Calculated properties

formula & symmetry & functional & volume [Å³/atom] & experiment \\
\hline
vanadium borate (VBO3) & C2/c & PBE & 8.4 & VBO3 (R-3c): volume 8.64 Å³/atom (diffraction) \\